When Ga₂CdSe₂Te₂ (C2, monoclinic) is calculated with r²SCAN, the formation energy per atom is -0.6 eV per atom.

We ran HSE on Ag₂KSbSe₄ (I-42m, tetragonal) (remark: doubtful) and found that its theoretical smallest valence-to-conduction band gap at the same k-point is 1.827 eV.

We ran DD-r2SCANH on SnCa₂I₆ (C2/m, monoclinic) and found that its theoretical band gap is 3.8 eV.

We ran WC on La₂PTe (P4/mmm, tetragonal) (on the lattice of La2AsTe) and found that its DOS near E_F (about ±0.2 eV) is 0.403 states/eV per atom and its average electron speed at the Fermi level is 6.491 10⁵ m/s.

When CuAlSe2 (P3m1) is calculated with r²SCAN (remark: without LO-TO splitting), the highest Γ-point phonon frequency is 429 cm^-1.

When Ge₃Si₁₁ (R3m, rhombohedral) is calculated with PET-OMat-S (machine-learned potential), the lowest optical phonon frequency at Γ (imaginary shown as negative) is 53.02 cm^-1.

When WVSe₂Te₂ (P3m1, trigonal) is calculated with HSE (remark: doubtful), the theoretical band gap is 0.3 eV.

When RbHS (P21/m) (+0.75% biaxial strain in the (010) plane) is calculated with GGA-PBEsol, the theoretical smallest valence-to-conduction band gap at the same k-point is 3.021 eV.

When Ti₂N₂O (I4/mmm, tetragonal) is calculated with r²SCAN, the C33 is 262.0 GPa, the C44 is 30.97 GPa and the Poisson's ratio (Voigt–Reuss–Hill average) is 0.382.

When zinc-blende GaN (F-43m) is calculated with DD-PBE0, the theoretical band gap is 3.0 eV. In the lab, GaN (F-43m) shows a band gap of 3.23 eV (zincblende, 298 K).

When rhombohedral NiS is calculated with PET-OMAD-S (machine-learned potential) (remark: without LO-TO splitting), the highest Γ-point phonon frequency is 385 cm^-1. When it is measured, the highest zone-centre phonon is 370 cm⁻¹ (Raman).

When orthorhombic RuB₂ is calculated with PBEsol+DMFT, the maximum dynamically screened moment of a d shell in the paramagnetic state is 0.000 μ_B, the largest equal-time local magnetic moment of any d shell is 1.504 μ_B and the quasiparticle mass renormalization is 1.074.

When CuNiScMg (F-43m, cubic) is calculated with HSE, the DOS near E_F (about ±0.2 eV) is 0.574 states/eV per atom and the average electron speed at the Fermi level is 6.246 10⁵ m/s.

When Sn₂Ge₂STe₃ (R3m, rhombohedral) is calculated with PET-OMat-S (machine-learned potential), the cell volume per atom is 29 Å^3/atom.

When ordered ZnS₀.₅Se₀.₅ (Pmc2₁, orthorhombic) is calculated with r²SCAN, the formation energy per atom is -0.9 eV per atom.

When Ir₂CoTa (I-4m2, tetragonal) is calculated with HSE, the lowest optical phonon frequency at Γ (imaginary shown as negative) is 88.32 cm^-1.

We ran r²SCAN on SrCO3 (P21/m) and found that its crystallographic density D_x is 3.683 g cm⁻³, its avg. NN distance r_NN is 1.532 Å, its unit cell dimension a is 4.298 Å, its b is 5.081 Å, its c-axis lattice parameter is 6.418 Å and its β angle of the conventional unit cell is 108.2 °. Experiment gives SrCO3 (strontianite, Pnma) a density of 3.785 g/cm³ (X-ray density from cell).

We ran TASK on CdLi₂GeBr₆ (R3, rhombohedral) and found that its electron band mass is 0.84 m0.

When Zn₂Cd₄Se₅Te (Cm, monoclinic) is calculated with GGA-PBEsol, the electron band mass is 0.06 m0.

We ran PET-MAD-S 1.6 (machine-learned potential) on Zn₅Ga₂Ag (I4/mmm, tetragonal) and found that its cell volume per atom is 15 Å^3/atom.

We ran r²SCAN on AgCuSn4 (P4/mmm) and found that its lowest optical phonon frequency at Γ (imaginary shown as negative) is 47.02 cm^-1.

We ran HSE03 on ZnMo₂ (P-3m1, trigonal) and found that its cell volume per atom is 15 Å^3/atom.

When GaAgCa₂ (Fm-3m, cubic) is calculated with HSE12s, the C44 is 33.12 GPa, the Poisson's ratio (Voigt–Reuss–Hill average) is 0.255, the polycrystalline longitudinal sound velocity is 3.982 km/s, the polycrystalline shear wave velocity is 2.283 km/s and the θ_D from the mean sound velocity is 255.5 K.

When SnCu₂GeTe₄ (Fmm2, orthorhombic) (on the lattice of Na2SnGeTe4) is calculated with r²SCAN, the DOS near E_F (about ±0.2 eV) is 0.219 states/eV per atom.

We ran r²SCAN on Y2ScRh3Ni3In3 (Imm2) and found that its DOS near E_F (about ±0.4 eV) is 0.636 states/eV per atom, its highest Gamma-point phonon wavenumber of the calculated cell is 235.6 cm^-1 and its ΔE_mix vs. F-43m ScRhNiIn and F-43m YRhNiIn is 1.102 meV atom⁻¹.

When AgZr6Sn (P-6m2) is calculated with r²SCAN, the cell volume per atom is 22 Å^3/atom.

We ran rMS-RPBEl on RuLa₂Ge (Amm2, orthorhombic) and found that its formation energy per atom is -0.5 eV per atom.

When Cu2InAlTeSe3 (P1) is calculated with r²SCAN, the electron band mass is 0.10 m0.

We ran HSE on Ti₄Ag (I4/mmm, tetragonal) (on the lattice of AgAl4) and found that its DOS near E_F (about ±0.2 eV) is 0.875 states/eV per atom.

We ran GGA-PBEsol on BiCd₂Mg₂Li₄Sb₃ (Fmm2, orthorhombic) and found that its electron band mass is 0.06 m0.

We ran PET-OMat-S (machine-learned potential) on AgCo₂Ru (P3m1, trigonal) and found that its C44 is 49.16 GPa, its Poisson's ratio (Voigt–Reuss–Hill average) is 0.319, its polycrystalline longitudinal sound velocity is 5.078 km/s, its polycrystalline shear wave velocity is 2.620 km/s and its θ_D from the mean sound velocity is 367.3 K.

We ran r²SCAN on Rh₂LaBaGe₂ (P4mm, tetragonal) and found that its out-of-plane (c-axis) ρλ product is 55.64 10⁻¹⁶ Ω m².